compound & symmetry & system & functional & remark & result & observed \\
\hline
monoclinic VOF$_{3}$ & #14 & - & PBE+D3(BJ) & - & crystal density 2.953 g cm⁻³; ⟨d$_{NN}$⟩ 1.713 Å; unit-cell parameter a 4.854 Å; unit-cell parameter b 12.52 Å; c lattice constant 4.791 Å; β (conventional cell) 106.8 deg & a = 5.569, b = 5.007, c = 9.341 Å (single crystal, single-crystal X-ray diffraction, on the paper's own axes); VOF3 (phase not stated): density = 2.459 g/cm³ (293 K, pycnometry) \\
B2 RuZr & Pm-3m & - & PBEsol & - & formation energy per atom -0.64 eV/atom & formation enthalpy = -150 kJ/mol (calorimetry) \\
hexagonal diamond Sn & #194 & - & GFN1-xTB (tight binding) & - & C$_{44}$ 17.83 GPa; polycrystalline Poisson's ratio ν (Hill average) 0.340; empirically predicted hardness H$_{V}$ 3.130 GPa; isotropic aggregate V$_{P}$ 3.869 km/s; transverse acoustic velocity v$_{T}$ in polycrystalline form 1.905 km/s; θ$_{D}$ from elastic constants 195.6 K & Sn (I41/amd): transverse speed of sound = 1.67 km/s (293 K, isotropic solid); Sn (beta (white tin), I41/amd): Poisson's ratio = 0.33; Sn (body-centred tetragonal, I41/amd): Vickers hardness = 5.2 kgf/mm²; Sn (phase not stated): Debye temperature = 200 K (metallic tin); Sn (tetragonal, I41/amd): longitudinal speed of sound = 3293 m/s (polycrystal) \\
VOBr & - & 2D sheet & r²SCAN & - & E$_{vac}$ − E$_{VBM}$ 5.55 eV & - \\
Ga4N2PAs & P3m1 & +2.25% uniaxial strain along [0001] & LDA & - & mean atomic volume 16.0 Å³ per atom & - \\
orthorhombic Zr$_{3}$TiN$_{2}$ & #38 & - & LDA & - & density of states within about 0.4 eV of the Fermi energy 0.531 states/eV per atom & - \\
ZnTe & F-43m & - & r²SCAN & - & calculated direct gap E$_{g}$,dir 1.790 eV & band gap = 2.26 eV (cubic, 300 K) \\
trigonal Re$_{2}$S$_{3}$Te & #156 & - & PET-OMat-S (machine-learned potential) & doubtful: it includes the strain energy of another functional's geometry & formation energy per atom -0.13 eV/atom & - \\
cubic NbC & #225 & same cell size and shape as VC & PBEsol & - & C$_{44}$ 216.5 GPa; polycrystalline Poisson's ratio ν (Hill average) 0.298; isotropic aggregate V$_{P}$ 11.10 km/s; transverse acoustic velocity v$_{T}$ in polycrystalline form 5.950 km/s; θ$_{D}$ from elastic constants 960.4 K & unstrained NbC (NaCl type, Fm-3m): Debye temperature = 637 K (298 K, diffraction, X-ray Debye-Waller factors); unstrained NbC (cubic, Fm-3m): Poisson's ratio = 0.22 (293 K) \\
rhombohedral Li$_{8}$MnZnSi$_{3}$ & #161 & - & PBE & - & formation energy per atom -0.22 eV/atom & - \\
orthorhombic In$_{6}$PNAs$_{4}$ & #25 & under biaxial strain of +2.4% in the (001) plane & PBE & - & mean atomic volume 27.2 Å³ per atom & - \\
orthorhombic PbGe$_{3}$S$_{2}$Se$_{2}$ & #44 & - & optB88-vdW & without LO-TO splitting & top zone-centre optical mode 243 cm^-1 & - \\
monoclinic Ga$_{6}$As$_{5}$Sb & #8 & - & PET-OMat-S (machine-learned potential) & - & formation energy per atom -0.28 eV/atom & - \\
tetragonal Cd$_{2}$SeTe & #115 & - & MS2 & - & energy relative to the R3m phase -3.42 meV per atom & - \\
HfMoP2 & Imm2 & -1.6% uniaxial strain along [001] & PBEsol & - & density of states within about 0.2 eV of the Fermi energy 0.186 states/eV per atom; ⟨v$_{F}$⟩ 3.050 10⁵ m/s; ΔE vs. the undeformed cell 2.393 meV per atom; uniaxial normal stress (compression negative) -3.136 GPa & - \\
In3NPAs & P3m1 & - & RPBE & - & density of states within about 0.2 eV of the Fermi energy 0.118 states/eV per atom & - \\
rhombohedral Cr$_{2}$FeCoO$_{6}$ & #146 & under biaxial strain of +1% in the (11$\bar{2}$0) plane & PBEsol & - & largest atomic spin magnetic moment 3.417 Bohr magnetons; ΔE vs. the undeformed cell 1.522 meV per atom; average of the two in-plane principal stresses (tension taken as positive) 2.706 GPa & - \\
SnPtS4 & - & sheet, +3% uniaxial strain along a shortest lattice vector, other dimensions held & r²SCAN & doubtful & hole effective mass (harmonic mean over directions) 0.516 m_e & - \\
body-centered tetragonal ZnO & - & - & GW (G₀W₀@PBEsol) & - & calculated direct gap E$_{g}$,dir 1.928 eV & ZnO (wurtzite, P63mc): band gap = 3.2 eV \\
Sr2N & R-3m & - & rev-vdW-DF2 & - & mean atomic volume 29.6 Å³ per atom & - \\
rhombohedral La$_{4}$HfZr$_{2}$O$_{12}$ & #148 & uniaxially strained by +2% along [11$\bar{2}$0], zero transverse strain & PBEsol & - & ⟨d$_{NN}$⟩ 2.142 Å; minimum distance from O to its nearest neighbors 2.052 Å; distance from O to its farthest first-shell neighbor 2.457 Å & - \\
AlB3N4 & Imm2 & at 3 GPa & GFN1-xTB (tight binding) & - & calculated direct gap E$_{g}$,dir 1.729 eV & - \\
trigonal Ga$_{3}$PAs$_{2}$ & #156 & - & PBEsol & - & B$_{0}$ 74 GPa & - \\
Co2Ni6Si3Ge & P3m1 & at 10 GPa & PET-OMat-S (machine-learned potential) & - & mean atomic volume 10.6 Å³ per atom & - \\